Calculated properties

When MoVGeSi₃ in Amm2 is calculated with PBE, the D(E) averaged from about 0.2 eV below to about 0.2 eV above E_F is 0.370 states/eV per atom. When Cu₂YBaO₅ in P4/mmm is calculated with r2SCAN, the atomic volume is 12.4 Å^3/atom. When RbTlH₂ in P4/mmm is calculated with PBEsol, the lowest ω_opt(Γ) (< 0 if imaginary) is -169.3 cm-1. When AlCrLa₂O₆ in R-3 is calculated with PET-OMat-S (machine-learned potential), the C44 is 97.61 GPa. When ReSSe in P-6m2 is calculated with rVV10 (remark: without LO-TO splitting), the highest optical phonon frequency at Γ is 335 cm-1. When NiCo₃Si₈ in Cmmm (-4.5% biaxial strain in the (001) plane) is calculated with PBEsol, the a is 7.199 Å, the cell length b is 10.17 Å, the c-axis length is 3.896 Å, the density ρ is 5.359 g/cm^3, the average nearest-neighbor distance is 2.223 Å and the min. Co–1NN distance is 2.216 Å. Measurements on TaSi2 (P6222) find a volume of 14.47 Å³/atom (diffraction). When C40 TaSi2 in P6222 is calculated with r2SCAN+rVV10, the atomic volume is 14.4 Å^3/atom. When Bi₃AgNa₂S₆ in C2/m (-0.5% biaxial strain in the (001) plane) is calculated with LDA, the electron band mass is 0.21 m₀. We ran PBEsol on Nb₃Sc in P2/m (-1% uniaxial strain along [100]) and found that its D(E) averaged from about 0.2 eV below to about 0.2 eV above E_F is 1.319 states/eV per atom and its applied uniaxial stress (σ > 0 for tension) is -0.688 GPa. We ran PBEsol on Al₂InYO₆ in P-3m1 and found that its density ρ is 5.198 g/cm^3, its average nearest-neighbor distance is 1.934 Å, its a is 3.345 Å, its c-axis length is 11.66 Å and its average distance from the Y site to its 6 nearest neighbors is 2.218 Å. We ran PBE on Ni4AlAs3 in P-6m2 and found that its D(E) averaged from about 0.2 eV below to about 0.2 eV above E_F is 0.547 states/eV per atom. We ran SevenNet-l3i5 (machine-learned potential) on ZnP₄ in P2₁/c and found that its shear modulus (VRH average) is 21.55 GPa, its Young's modulus E in the Hill approximation is 58.04 GPa, its Poisson's ratio (Voigt–Reuss–Hill average) is 0.347, its isotropic aggregate V_P is 5.221 km/s, its transverse sound velocity v_t of the polycrystalline aggregate is 2.528 km/s and its θ_D from the mean sound velocity is 319.0 K. We ran PBE on perite BiPbO₂Cl (+4.5% shear strain between [010] and [001]) and found that its strain energy is 1.292 meV/atom and its shear stress τ is 0.464 GPa. When 2H-Si₀.₅Ge₀.₅ is calculated with Tersoff (force field), the shear modulus (VRH average) is 56.95 GPa, the Young's modulus E in the Hill approximation is 140.1 GPa and the relative energy E_rel (reference: Cm structure) is 0.95 meV/atom. When PtNiGe2 in Pmn21 is calculated with LDA+SOC, the D(E) averaged from about 0.2 eV below to about 0.2 eV above E_F is 0.351 states/eV per atom. When Ca₃P₂ in P-3m1 (-2% uniaxial strain along [11-20]) is calculated with PBEsol, the calculated direct band gap is 1.882 eV. We ran LDA on SbGaN₂ in P3m1 and found that its atomic volume is 15.5 Å^3/atom. We ran PBE on Pt₂TaTiSi₄ in P2/m and found that its density ρ is 9.947 g/cm^3, its average nearest-neighbor distance is 2.538 Å, its a is 4.852 Å, its cell length b is 3.501 Å, its c-axis length is 7.186 Å and its angle β between the conventional lattice vectors a and c is 90.03 °. When ordered Sn₀.₅Ge₀.₅Se in Cm is calculated with rev-vdW-DF2, the formation enthalpy is -0.36 eV per atom. We ran PBE on Nb₆As₅P in C2 and found that its atomic volume is 17.4 Å^3/atom. When NbRu in P4/mmm (-1.2% uniaxial strain along [110]) is calculated with PET-OMat-S (machine-learned potential), the strain energy is 0.880 meV/atom and the applied uniaxial stress (σ > 0 for tension) is -1.460 GPa. We ran MACE-MPA-0+D3(BJ) (machine-learned potential) on ordered In₁.₅Al₀.₅O₃ in R3 and found that its C44 is 76.51 GPa, its Poisson's ratio (Voigt–Reuss–Hill average) is 0.304, its isotropic aggregate V_P is 6.480 km/s, its transverse sound velocity v_t of the polycrystalline aggregate is 3.436 km/s and its θ_D from the mean sound velocity is 503.9 K. We ran LAK on B2 CdNd and found that its atomic volume is 33.0 Å^3/atom. As measured, Cu (Fm-3m) has a volume of 11.81 Å³/atom (diffraction). We ran RPBE on Cu in Fm-3m and found that its atomic volume is 12.5 Å^3/atom. We ran PBEsol on NiCdSeTe in Cm and found that its D(E) averaged from about 0.4 eV below to about 0.4 eV above E_F is 0.707 states/eV per atom. When unstrained Si3N4 (amorphous) is measured, the band gap is 5.0 eV (298 K). We ran PBE0@PBE on willemite-II Si₃N₄ (-1% uniaxial strain along [001]) and found that its calculated band-gap energy is 6.16 eV. We ran PBE on W₃V₂TiN₆ in Imm2 and found that its D(E) averaged from about 0.4 eV below to about 0.4 eV above E_F is 0.376 states/eV per atom. We ran PBEsol on CrSb₂ in Pnn2 (-1.2% uniaxial strain along [010]) and found that its maximum distance from Cr to its first-shell neighbors is 2.673 Å and its average lateral strain is 0.281 %. We ran LDA on NbNiSi in F-43m and found that its bulk modulus is 209 GPa. Experiment gives unstrained Cu3PS4 (Pmn21) a highest zone-centre phonon of 539 cm⁻¹ (298 K, A' mode, IR and Raman). When Cu₃PS₄ in Pmn2₁ (+6.75% shear strain between [100] and [001]) is calculated with PBEsol (remark: without LO-TO splitting), the highest optical phonon frequency at Γ is 489 cm-1. When AuScO₂ in R-3m (at 10 GPa) is calculated with PBEsol, the shear modulus (VRH average) is 38.49 GPa, the Young's modulus E in the Hill approximation is 108.3 GPa, the C11 is 258.2 GPa, the C12 is 111.0 GPa and the C13 is 158.7 GPa. We ran PBE on CoIrRuTa in Pmmm (+3.6% uniaxial strain along [010]) and found that its calculated band-gap energy is 0.00 eV.